zinc-blende ZnO, (110) face, 9.7 Å thick; AM05; VBM depth below vacuum 5.94 eV [measured: ZnO (P63mc): ionisation energy = 7.92 eV]
Co4GeSi3 in R3, rhombohedral, neutral Co vacancy (next to 6 Co, 1 Ge and 6 Si), calculated in a cell of 32 atoms; GGA-PBE; average outward breathing displacement of the defect's nearest neighbours -0.033 angstrom; greatest distance moved by any host atom 0.122 angstrom
cassiterite (SnO2), (110) face, 6.7 Å thick; GGA-PBEsol; E_vac − E_CBM 6.60 eV [measured: SnO2 (P42/mnm): electron affinity = 4.8 eV]
SiMo4Ge7 in Pm, monoclinic, substitutional Al on the Ge site (site 6 of 7), 14.3% Al-doped; GGA-PBEsol; a 6.251 angstrom; lattice parameter b 3.402 angstrom; length of lattice vector c 8.631 angstrom; ⟨dNN⟩ (dopant site, 8-fold coordination) 2.606 angstrom; ΔV_atom/V_atom 0.059 %
Ge4SeS3, two-dimensional structure; LDA; mean nearest-neighbour (NN) spacing 2.399 angstrom; height difference Δz between the highest and lowest atoms 2.531 angstrom; a 7.547 angstrom; lattice parameter b 7.919 angstrom; Se–neighbour distance averaged over the 5 closest atoms 2.698 angstrom; S–neighbour distance averaged over the 5 closest atoms 2.667 angstrom
BN in P-6m2, hexagonal, -3% biaxial strain in the (0001) plane; rev-vdW-DF2; computed largest spacing between adjacent energy levels near the Fermi level 4.453 eV; computed E_LUMO − E_HOMO 4.453 eV [measured: unstrained BN (P-6m2): optical gap = 6.04 eV (deep-UV cryogenic micro-photoluminescence of the exciton)]
InGaN2 in P3m1, trigonal, substitutional C on the N site (next to 1 Ga and 3 In), biaxially strained by +0.75% in the ordered crystal's own (0001) plane, 1 out of 18; LAK; computed largest spacing between adjacent energy levels near the Fermi level 0.728 eV; computed E_LUMO − E_HOMO 0.000 eV [measured: In0.5Ga0.5N (alloy, wurtzite, P63mc): band gap = 1.75 eV (film, 295 K, optical absorption)]
InAl2BP4 in P3m1, trigonal, (11-20) face, 5.6 Å thick; PET-MAD-S 1.6+D3(BJ) (machine-learned potential); surface formation energy 0.77 J/m^2
fcc Cu, (001) face, 14.3 Å thick; r2SCAN+rVV10; vacuum work function 4.62 eV [measured: work function = 4.59 eV (fcc, single crystal, (001) face)]
CaCd3 in Pm-3m, (111) surface, 10.5 Å film; r²SCAN (remark: doubtful: it includes the strain energy of another functional's geometry); surface formation energy 0.53 J/m^2
MoSeTe in P-6m2, hexagonal, substitutional Br on the Se site, substituted fraction x = 1/8; PBE+D3(BJ); a 3.395 angstrom; length of lattice vector c 13.20 angstrom; ⟨dNN⟩ (dopant site, 3-fold coordination) 2.642 angstrom; ΔV_atom/V_atom 0.623 %
KAg3 in Pm-3m, cubic; GGA-PBE (remark: doubtful: the cell and its end members may not have kept one structure); alloy formation energy referenced to the Fm-3m phases of potassium and silver 269.2 meV per atom
PtNi3Ge2Si2 in Amm2, orthorhombic; r²SCAN; N(E) within ~0.4 eV of EF 0.268 states/eV per atom
CuAlNCl in P3m1, (11-20) surface, 4.9 Å film; GGA-PBE; E_vac − E_CBM 4.04 eV
wurtzite ZnS in P63mc, hexagonal, neutral interstitial Li, 36-atom host supercell, Zn-rich regime; GGA-PBE; ΔEf 0.96 eV
IrCoAl2, (110) slab, around 8 angstroms thick, outermost aluminum swapped out for titanium; LDA (VWN); computed VBM–CBM gap 0.00 eV